Calculated properties

With r²SCAN, we obtain for hexagonal ScZr5O6 [P-62m, #189] a cell volume per atom of 12.8 A^3/atom.
Calculations on monoclinic Cu2Ti5O12 [P21/c, #14] with r2SCAN+U+rVV10 yield a cell volume per atom of 10.2 A^3/atom.
With r2SCAN+U, we obtain for orthorhombic SrNiO3 [Pnma, #62] a cell volume per atom of 12.0 A^3/atom.
Calculations on rhombohedral Ca3Co2O6 [R-3c, #167] with r²SCAN yield a cell volume per atom of 11.1 A^3/atom.
Calculations on rhombohedral Al2S3 [R3m, #160] with vdW-DF3-opt2 yield a cell volume per atom of 19.4 A^3/atom.
With r²SCAN, we obtain for tetragonal Ba4Nb6O13 [I4mm, #107] a cell volume per atom of 14.2 A^3/atom.
Calculations on D019 MgCd3 with r2SCAN+rVV10 yield a cell volume per atom of 20.6 A^3/atom. Measurements on MgCd3 (P63/mmc) find a volume of 21.22 Å³/atom (diffraction).
With r²SCAN, we obtain for trigonal Bi2MgCdZnI12 [P312, #149] a cell volume per atom of 40.5 A^3/atom.
Calculations on tetragonal Mn2RuAg [I4/mmm, #139] with r²SCAN yield a cell volume per atom of 14.7 A^3/atom.
Calculations on trigonal Sc2RhTe6 [P-31m, #162] with rev-vdW-DF2 yield a cell volume per atom of 28.1 A^3/atom.
With r²SCAN, we obtain for Sc9Pt10 [P4/m] a cell volume per atom of 17.9 A^3/atom.
With r²SCAN, we obtain for rhombohedral Ag2BiNbO6 [R3, #146] a cell volume per atom of 14.1 A^3/atom.
Calculations on cubic Ba26HfCO26 [Fm-3m, #225] with r2SCAN0 yield a cell volume per atom of 20.7 A^3/atom.
Calculations on tetragonal SrBe2N2 [P4/mbm, #127] with r²SCAN yield a cell volume per atom of 12.0 A^3/atom. Measurements on SrBe2N2 (I4/mcm) find a volume of 11.93 Å³/atom (diffraction).
Calculations on monoclinic CaHg2Cd2O4(OH)F [C2/m, #12] with r2SCAN+rVV10 yield a cell volume per atom of 14.2 A^3/atom.
Calculations on hexagonal Ta4Fe3 [P6/mmm, #191] with r²SCAN yield a cell volume per atom of 15.0 A^3/atom.
Calculations on trigonal PbCdTeO6 [P321, #150] with r²SCAN yield a cell volume per atom of 13.0 A^3/atom.
With r2SCANh, we obtain for Ag15CuGa8B8O32 [I-4] a cell volume per atom of 11.1 A^3/atom.
With r²SCAN, we obtain for ScTc4As2 [P42/mnm] a cell volume per atom of 15.8 A^3/atom.
With r²SCAN, we obtain for Zr2BC [R-3m] a cell volume per atom of 13.9 A^3/atom.
With r²SCAN, we obtain for hexagonal LiSrAs [P-6m2, #187] a cell volume per atom of 24.1 A^3/atom. Experiment gives LiSrAs (Pnma) a volume of 23.13 Å³/atom (295 K, diffraction).
Calculations on hexagonal RbNbSe2 [P63/mmc, #194] with r2SCAN+rVV10 yield a cell volume per atom of 23.8 A^3/atom.
With r2SCAN+rVV10, we obtain for monoclinic BeSi3B21As3 [Cm, #8] a cell volume per atom of 10.0 A^3/atom.
With r²SCAN, we obtain for ThCN [C2/m] a cell volume per atom of 17.0 A^3/atom.
Calculations on ScCo3B2 [P6/mmm] with r²SCAN yield a cell volume per atom of 10.1 A^3/atom. Experimentally, it has a volume of 10.27 Å³/atom (diffraction).
Calculations on Pb6S5 [C2/m] with r2SCAN+rVV10 yield a cell volume per atom of 27.3 A^3/atom.
With r²SCAN, we obtain for cubic RbKW2O6 [Fm-3m, #225] a cell volume per atom of 12.3 A^3/atom.
Calculations on cubic Mg3Mo2Al18 [Fd-3m, #227] with r²SCAN yield a cell volume per atom of 16.8 A^3/atom.
With r²SCAN, we obtain for rhombohedral Ni2O3 [R-3c, #167] a cell volume per atom of 8.9 A^3/atom.
Calculations on CaHfS3 [Pnma] with r2SCAN+rVV10 yield a cell volume per atom of 21.2 A^3/atom.
With HSE06, we obtain for tetragonal Ba3Sc2O5F2 [I4mm, #107] a cell volume per atom of 15.7 A^3/atom.
With r²SCAN, we obtain for cubic RuPdZn6 [Fm-3m, #225] a cell volume per atom of 13.6 A^3/atom.